DFT results

Experiment gives Al0.75Ga0.25N (alloy, wurtzite, P63mc) a band gap of 5.25 eV (film, 300 K, deep-UV photoluminescence). With PBEsol, we obtain for Se substituting for N (next to 6 Al) in Al3GaN4 (Pm-3m) (1 in 16) a calculated largest energy gap near the Fermi level of 1.364 eV and a calculated energy of the lowest unoccupied state relative to the highest occupied state of 0.000 eV.
With r²SCAN+D4, we obtain for V_F× (site 2 of 3) in ordered Mg0.25Zn0.75F2 (Immm) (36-atom supercell, referenced to the pure elements) (remark: doubtful: it includes the strain energy of another functional's geometry) an energy of formation of 6.1 eV.
With HSE06, we obtain for ordered BaTe0.5Se0.5 (P4/mmm) a calculated Eg of 2.4 eV.
Calculations on In2PBi (R3m) with PBE yield a heat of formation of 0.0 eV/atom.
With r2SCAN, we obtain for Si7P (Amm2) (intermediate defect pair) a d_min(P–P) of 3.830 Å.
With PBEsol, we obtain for a cubic SiP2(001) slab (5.7 Å slab) a N(E) within ~0.2 eV of EF of 0.078 states/eV per atom.
With r²SCAN+rVV10, we obtain for SnSi7C6Ge2 (Pm) (remark: doubtful: it includes the strain energy of another functional's geometry) a heat of formation of 0.1 eV/atom.
With PBEsol+D3(BJ), we obtain for Al4InAs3Sb2 (Cm) a hole effective mass mh* harmonically averaged over directions of 0.182 m₀ and a mixing energy relative to In5As3Sb2 and Al5As3Sb2 in the Cm structure of 8.084 meV/atom.